Formula	Symmetry	System	observed	Functional	Remark	Result
Rb2S3	Cmc2_1, orthorhombic	-	-	evGW0	-	theoretical electronic band gap 3.69 eV
Zn3In2S6	P3m1, trigonal	-	volume = 22.29 Å³/atom (diffraction)	r2SCAN+rVV10	-	volume 21.3 A^3/atom
Ba2CoO4	Pnma	-	-	DFT-HSE06	-	theoretical Eg^dir 3.19 eV
Sr2Co4GaSi3	P4mm	-	-	DFT-r2SCAN	-	G 61 GPa; Young's modulus (Y) 145 GPa
Co2NiGe2 (201) surface	Pmma, orthorhombic	no spin	-	DFT-PBEsol	-	E_surf 2.14 J m⁻²
InSn2Bi	I-42d	(001) surface	-	r2SCAN+rVV10	perhaps lowered by a distortion	E_surf 0.53 J m⁻²
MgO	Fm-3m	-	-	EOM-CCSD	-	mean F-center absorption energy (EOM-CCSD) 5.72 eV; lowest F-center absorption energy (EOM-CCSD) 5.72 eV; F-band splitting from EOM-CCSD 0.00 eV
CeFe2Si2	I4/mmm, tetragonal	-	-	DFT-r2SCAN	-	magnetic moment per atom 1.19 Bohr magnetons per atom
Nb2GeC MAX phase	P63/mmc	-	-	DFT-r2SCAN	-	E_f -0.60 eV/atom
Ba2H2S	P-3m1	-	-	r2SCAN+rVV10	-	magnetic moment per atom 0.00 Bohr magnetons per atom
GaSnO2 (01-12) surface	R-3m, rhombohedral	-	-	DFT-r2SCAN	on (01−12), with the saddle 0.15 eV below the gas	energy barrier for dissociating gaseous NH3 on the surface (r²SCAN) 0.00 eV
Tb(SeO3)Br (010) surface	Pnma, orthorhombic	-	-	DD-RSH-CAM, as a correction to r2SCAN+rVV10	4f levels left out	DD-RSH-CAM ionization potential 8.85 eV; electron affinity χ calculated with DD-RSH-CAM 1.82 eV
Sb2Se2S	Pnma, orthorhombic	-	-	r2SCAN+rVV10	-	crystallographic density Dx 5.29 g/cc; energy relative to competing phases 0 meV per atom; E_coh 3.11 eV/atom
Y3AlO6 (110) surface	Cmc2_1, orthorhombic	-	-	G0W0@r2SCAN, with the vacuum from r2SCAN	-	electron affinity χ of the lowest-energy surface from G_0W_0 0.05 eV; E_vac − E_VBM (G0W0, lowest-energy surface) 6.79 eV
YGe64	P-43m	-	-	revTPSS	-	crystallographic density Dx 5.00 g/cc; DOS at the Fermi level 0.24 per eV per atom
PbSn(BO3)2	R-3, rhombohedral	-	-	G0W0@r2SCAN (with r2SCAN's spin-orbit coupling added)	-	theoretical Eg^dir (G0W0+SOC) 6.27 eV; theoretical offset of the smallest direct gap above the band gap in G0W0 with SOC 0.67 eV